First-principles data

Calculations on cubic MgZrPtAg [F-43m] with DFT-LDA yield an energy of formation of -0.61 eV/atom.
Calculations on rhombohedral InAl<sub>4</sub>P<sub>5</sub> [R3m] (at p = 4.5 GPa) with DFT (PBEsol) yield a volume of 20.4 Å³/atom.
With LC-ωPBE, we obtain for Cu2CdGeS3Se [Cm] a calculated band gap of 6.22 eV.
Experiment gives Nb3Pt (Pm-3n) a volume of 17.13 Å³/atom (diffraction). With OFR2, we obtain for A15 Nb<sub>3</sub>Pt [Pm-3n] a volume of 17.0 Å³/atom.
Calculations on orthorhombic Ti<sub>3</sub>NiPd<sub>2</sub>Ge<sub>3</sub> [Amm2] with hybrid DFT (HSE06) yield a longitudinal speed of sound in a polycrystal of 5.852 km/s, a transverse speed of sound in a polycrystal of 3.095 km/s and an elastic Debye temperature of 419.4 K.
Calculations on trigonal SrMg<sub>2</sub>H<sub>6</sub> [P-31m] (under biaxial strain of -2.25% in the (11-20) plane) with hybrid DFT (HSE06) yield a volume of 12.7 Å³/atom.
With DFT (PBEsol), we obtain for orthorhombic In<sub>2</sub>Al<sub>2</sub>NSb<sub>3</sub> [Pmm2] a volume of 25.3 Å³/atom.
With MACE-MPA-0 (machine-learned potential), we obtain for tetragonal HfTiMoCo [P4mm] (remark: without LO-TO splitting) a top optical phonon of 239 cm-1.